Calculated properties

DFT (LDA) predicts that In3GaP4 [R3m] (+1.5% uniaxial strain along [0001]) has a hole effective mass (harmonic mean over directions) of 0.117 m₀.

PBE+D3(BJ) predicts that ordered MoSe1.25Te0.75 [P3m1] has a hole effective mass (harmonic mean over directions) of 1.195 m₀.

DFT (PBE) gives TiO2 [Fd-3m] (remark: doubtful) a hole effective mass (harmonic mean over directions) of 1.317 m₀. When TiO2 (anatase, I41/amd) is measured, the hole mass is 0.8 m_e.

rSCAN gives Li6AsPO8 [P23] a hole effective mass (harmonic mean over directions) of 1.954 m₀.

DFT (PBEsol) predicts that SnCdO3 [C2/m] (remark: doubtful) has a hole effective mass (harmonic mean over directions) of 2.628 m₀.

DFT (PBE) gives AlAgKF5 [Pmmm] (remark: doubtful) a hole effective mass (harmonic mean over directions) of 5.046 m₀.

AM05 predicts that Cd6S5Se [P3m1] has a hole effective mass (harmonic mean over directions) of 0.356 m₀.

DFT (r2SCAN) predicts that SnSeO5 [Pnma] (remark: doubtful) has a hole effective mass (harmonic mean over directions) of 1.605 m₀.

DFT (PBE) predicts that PtNa2C2 [P-3m1] (remark: doubtful) has a hole effective mass (harmonic mean over directions) of 0.524 m₀.

DFT (PBE) gives Ag2SnCSiO7 [P21/m] (remark: doubtful) a hole effective mass (harmonic mean over directions) of 4.594 m₀.

DFT (LDA) gives AlGaBN3 [Cm] (at 16 GPa) a hole effective mass (harmonic mean over directions) of 0.847 m₀.

GFN1-xTB (tight binding) gives MoW3S6Se2 [Imm2] (biaxial ε_∥ = -2%, (010) plane) (remark: doubtful) a hole effective mass (harmonic mean over directions) of 1.071 m₀.

DFT (r2SCAN) predicts that Sc2BN3 [P63mc] (remark: doubtful) has a hole effective mass (harmonic mean over directions) of 4.306 m₀.

PBE+D3(BJ) predicts that Ge3SiO8 [R-3] (+1.6% uniaxial strain along [1-100], other dimensions held) has a hole effective mass (harmonic mean over directions) of 0.837 m₀.

DFT (PBEsol) predicts that CdS [P6_3mc] has a hole effective mass (harmonic mean over directions) of 0.285 m₀. Measurements on CdS (wurtzite, zincblende) find a hole mass of 0.8 m_e (300 K).

GFN1-xTB (tight binding) gives ordered Sn0.1Si0.9 [I-4m2] a hole effective mass (harmonic mean over directions) of 0.250 m₀, a G_H of 40.18 GPa, a Young's modulus (Voigt–Reuss–Hill average) of 103.6 GPa, a single-crystal elastic constant C11 of 143.2 GPa and a single-crystal elastic constant C12 of 38.93 GPa.

DFT (PBE) predicts that In2HgSe4 [Aem2] (remark: doubtful) has a hole effective mass (harmonic mean over directions) of 0.569 m₀.

mBJ gives Ga2CdS4 [Fd-3m] a hole effective mass (harmonic mean over directions) of 0.834 m₀. In the lab, Ga2CdS4 (I-4) shows a hole mass of 0.59 m_e (single crystal, 10 K, analysis of measured exciton spectra).

DFT (PBE) gives ordered Sc0.5In0.5N [C2/m] (remark: doubtful) a hole effective mass (harmonic mean over directions) of 0.619 m₀.

DFT (PBEsol) gives MgZn4O5 [I-4] a hole effective mass (harmonic mean over directions) of 0.566 m₀.

GFN1-xTB (tight binding) gives Mo2W2S3Se5 [Pm] (biaxial ε_∥ = -2.4%, (001) plane) (remark: doubtful) a hole effective mass (harmonic mean over directions) of 1.151 m₀.

TPSS predicts that W2CdMgO8 [P2] (using the MgZnW2O8 cell parameters) (remark: doubtful) has a hole effective mass (harmonic mean over directions) of 1.558 m₀.

DFT (PBE) gives SnCsClIBr [P4/mmm] (+1.2% uniaxial deformation along [100]) a hole effective mass (harmonic mean over directions) of 0.062 m₀ and a uniaxial stress σ (positive in tension) of 0.434 GPa.

DFT (r2SCAN) gives ordered Ga0.5Sc0.5N [Cm] (using the GaAlN2 cell parameters) (remark: doubtful) a hole effective mass (harmonic mean over directions) of 1.638 m₀.

DFT (PBE) gives ZrGe3O8 [C222] (remark: doubtful) a hole effective mass (harmonic mean over directions) of 2.872 m₀.

DFT (PBE) predicts that Si [C2/m] (+1.2% uniaxial deformation along [100]) has a hole effective mass (harmonic mean over directions) of 0.244 m₀, an E_strained − E_unstrained of 1.117 meV atom⁻¹ and a uniaxial stress σ (positive in tension) of 1.415 GPa. Measurements on unstrained Si (phase not stated) find a hole mass of 0.16 m_e (lowest hole mass).

r2SCAN+rVV10 predicts that AuBr [P4_2/ncm] (-2.25% uniaxial deformation along [100]) (remark: doubtful) has a hole effective mass (harmonic mean over directions) of 0.709 m₀.

DFT (PBEsol) predicts that Sr3ZrTi2O9 [P-3m1] (+1.5% biaxial strain in the (11-20) plane, other dimensions held) (remark: doubtful) has a hole effective mass (harmonic mean over directions) of 1.200 m₀.

LAK gives Sn4ZnCdO10 [Amm2] (remark: doubtful) a hole effective mass (harmonic mean over directions) of 1.277 m₀.

DFT (PBEsol) gives MgSnZn2O4 [P-42m] (+0.8% uniaxial strain along [001]) (remark: doubtful) a hole effective mass (harmonic mean over directions) of 1.557 m₀.

DFT (PBEsol) gives Zr2HfPb3O9 [P3m1] (biaxial ε_∥ = +3%, (0001) plane) (remark: doubtful) a hole effective mass (harmonic mean over directions) of 0.871 m₀.

SCAN gives Sn3HfO8 [P-42m] (at 2 GPa) a hole effective mass (harmonic mean over directions) of 1.298 m₀.